r2SCAN meta-GGA gives KScO2 (space group Pna21) a volume of 18.1 Å³ per atom.
r2SCANh predicts that Ag32N15S8O16F (space group P1) has a volume of 15.3 Å³ per atom.
r2SCAN+U gives BaCuO2 (space group Cmcm) a volume of 16.5 Å³ per atom.
r2SCAN meta-GGA predicts that Zr2CuAs (space group P2_1/m) has a volume of 18.0 Å³ per atom.
r2SCAN meta-GGA predicts that Cu2Ge2Te3 (space group R-3m) has a volume of 23.4 Å³ per atom.
r2SCAN meta-GGA gives LiTa2N3 (space group P6_3/mcm) a volume of 10.1 Å³ per atom.
r2SCAN meta-GGA gives Li2Sc2ThZr4N8 (space group P-3m1) a volume of 11.9 Å³ per atom.
HSE06 hybrid DFT predicts that Ti2SnO6 (space group C2/m) has a volume of 11.6 Å³ per atom.
r2SCAN meta-GGA gives Hf2Sb2N (space group P-3m1) a volume of 20.6 Å³ per atom.
r2SCAN+rVV10 gives Zr3Ni3As4 (space group I-43d) a volume of 15.9 Å³ per atom.
DFT (PBEsol) predicts that HfMo7N12 (space group Cm) has a volume of 11.1 Å³ per atom.
r2SCAN+rVV10 predicts that NaBiS2 (space group R-3m) has a volume of 23.4 Å³ per atom.
r2SCAN meta-GGA gives Ca2Cu3Be4Al3 (space group Cmmm) a volume of 14.7 Å³ per atom.
r2SCAN meta-GGA gives cubic SrF2 a volume of 16.2 Å³ per atom. In experiments on it, the volume is 16.26 Å³/atom (diffraction).
r2SCAN+rVV10 predicts that HgOS (space group R-3m) has a volume of 21.6 Å³ per atom.
r2SCAN+U predicts that Co2ScAl3O8 (space group R-3m) has a volume of 10.1 Å³ per atom.
r2SCAN+rVV10 predicts that BaTeSe2 (space group P-421m) has a volume of 29.6 Å³ per atom.
r2SCAN+rVV10 predicts that Ba4MnRh4Cu (space group P2/m) has a volume of 30.9 Å³ per atom.
r2SCAN0 predicts that Sr3Y8GeF32 (space group Pm) has a volume of 13.2 Å³ per atom.
r2SCAN meta-GGA predicts that PtAl7F24 (space group P-1) has a volume of 11.8 Å³ per atom.
r2SCANh gives Ca11HfC24 (space group C2/m) a volume of 15.6 Å³ per atom.
r2SCAN meta-GGA gives Zr3Tl2B4 (space group C2/m) a volume of 14.8 Å³ per atom.
r2SCAN meta-GGA gives face-centered cubic Au (treated as non-magnetic) a volume of 17.5 Å³ per atom. When Au (Fm-3m) is measured, the volume is 16.88 Å³/atom (293 K, diffraction).
HSE06 hybrid DFT predicts that InGaZrSn4O13 (space group C2/m) has a volume of 12.5 Å³ per atom.
r2SCAN meta-GGA predicts that ScCo4B4 (space group P4_2/nmc) has a volume of 9.2 Å³ per atom.
r2SCAN+rVV10 gives Zr2O3Te (space group Pca2_1) a volume of 15.6 Å³ per atom.
r2SCAN meta-GGA predicts that K2BeH4 (space group Pnma) has a volume of 14.4 Å³ per atom.
r2SCAN+rVV10 predicts that ordered AlSb0.5As0.5 (space group R3m) has a volume of 25.9 Å³ per atom.
HSE06 hybrid DFT gives Mg2TeO5 (space group Cmcm) a volume of 12.1 Å³ per atom.
r2SCAN meta-GGA gives ScTi6Ru7 (space group R-3) a volume of 14.7 Å³ per atom.
r2SCAN meta-GGA gives La2Rh2In (space group P4/mbm) a volume of 23.4 Å³ per atom.
r2SCAN meta-GGA gives Pt14CuGe (space group P2/m) a volume of 15.1 Å³ per atom.